Calculated properties

When tetragonal zirconium oxide (+1.5% biaxial strain in the (001) plane) is calculated with DFT-PBE, the cell volume per atom is 12 Å³ per atom. When unstrained ZrO2 (P42/nmc) is measured, the volume is 11.16 Å³/atom (diffraction).

We ran PET-OMat-S (machine-learned potential) on Ga4NPAs2 (space group R3m) and found that its cell volume per atom is 20 Å³ per atom.

We ran EAM (force field) on D022 titanium trialuminide (at 1.5 GPa) (remark: doubtful: it relaxed to a cell whose proportions differ from the given one's by over 8%) and found that its cell volume per atom is 16 Å³ per atom.

When TaNiAl2 (space group I-4m2) is calculated with MACE-MPA-0 (machine-learned potential), the cell volume per atom is 15 Å³ per atom.

We ran MACE-MPA-0 (machine-learned potential) on Be2ZnCdO4 (space group Pm) and found that its cell volume per atom is 10 Å³ per atom.

When body-centered cubic gold is calculated with PET-MAD-S 1.6 (machine-learned potential), the cell volume per atom is 18 Å³ per atom. In experiments on Au (Fm-3m), the volume is 16.88 Å³/atom (293 K, diffraction).

When cerium mononitride (space group Fm-3m) is calculated with PBE+D3, the cell volume per atom is 16 Å³ per atom. In experiments on CeN (Fm-3m), the volume is 15.73 Å³/atom (diffraction).

When B1 indium(III) nitride (-2.25% biaxial strain in the (001) plane) is calculated with DFT-PBE, the cell volume per atom is 13 Å³ per atom. Experimentally, unstrained InN (P63mc) has a volume of 15.39 Å³/atom (diffraction).

We ran DFT-PBE on ordered Hf0.125Zr0.875N (space group I4/mmm) (-1% uniaxial strain along [100]) and found that its cell volume per atom is 12 Å³ per atom.

We ran DFT (LDA) on BaGd (space group Pm-3m) and found that its cell volume per atom is 39 Å³ per atom.

We ran DFT-PBEsol on CuPt-ordered InP0.5As0.5 and found that its cell volume per atom is 27 Å³ per atom.

We ran DFT-PBE on MnGeP3 (space group Pnma) and found that its cell volume per atom is 16 Å³ per atom.